DFT results

[DFT (r2SCAN)] tetragonal Br2CaCuO2Sr (I4mm, #107): Néel temperature = 216 K, mean-field ordering temperature = 430 K, θCW = -271 K, total magnon bandwidth W_mag = 488 meV, maximum spin wave speed c_max = 160 km s⁻¹
[r2SCAN shifted to the HSE06 gap] monoclinic Cd3F4Se (Cc, #9): long-wavelength refractive index = 1.89, ion-clamped dielectric constant = 3.55, index of refraction n for 589 nm light = 1.95, zero-frequency electronic birefringence Δn(0) = 0.015, Δn at 589 nm = 0.013, νd = 17
[r2SCAN+U] monoclinic CrGe2LiO6 (C2/c, #15): magnetic moment on the chromium atom = 2.39 Bohr magnetons; vs experiment: CrGe2LiO6 (P21/c): ordered moment = 2.33 μB (for Cr)
[r2SCAN+rVV10] C14H8S4 (Cc): distance to the convex hull = 199 meV per atom, cohesive energy of the solid = 5.24 eV/atom, crystallographic density Dx = 1.65 g/cm3